Calculated properties

- YInAl2N4 [I-4], +4.5% biaxial strain in the (001) plane: r2SCAN volume 13.2 Å³/atom
- SeO2 [C2/c]: r2SCAN+D3(BJ) (remark: doubtful: it relaxed to a cell whose proportions differ from the given one's by over 8%) volume 14.7 Å³/atom; vs lab value: SeO2 (P42/mbc): volume 14.75 Å³/atom (286 K, diffraction)
- CoCuSn4 [P4/mmm]: LDA volume 19.8 Å³/atom
- Sc2HfN3 [P-3m1]: r2SCAN volume 11.4 Å³/atom
- PdCu2 [C2/m], +1.2% uniaxial strain parallel to [100]: r2SCAN+D3(BJ)-ATM volume 12.6 Å³/atom
- ordered Sn0.6Ge0.2Si0.2 [R3m]: LDA volume 27.8 Å³/atom
- L12 TiCo3: MS-B86bl (remark: doubtful) volume 11.6 Å³/atom; vs lab value: volume 11.80 Å³/atom (diffraction)
- rock salt AgCl, +0.8% uniaxial strain parallel to [111]: r2SCAN volume 21.3 Å³/atom; vs lab value: unstrained AgCl (Fm-3m): volume 21.33 Å³/atom (diffraction)
- IrAg2Cu3 [P2/m]: PBEsol volume 13.6 Å³/atom
- Ir2PtNi [Pmmm]: PBEsol volume 13.5 Å³/atom
- Cu3AsSe2S2 [Cmm2]: LDA volume 19.1 Å³/atom
- Au2CdSnS3Te [Cm]: r2SCAN volume 26.6 Å³/atom
- LaSc3InN5 [Imm2]: PET-OMAD-S (machine-learned potential) volume 12.8 Å³/atom
- Nb4B2SnSe [P-6m2]: r2SCAN volume 15.8 Å³/atom
- Sc4AuAg3 [P4/mmm]: r2SCAN+SOC volume 19.7 Å³/atom
- Ti2Ru3Sb2 [R3m]: HSE06 volume 16.5 Å³/atom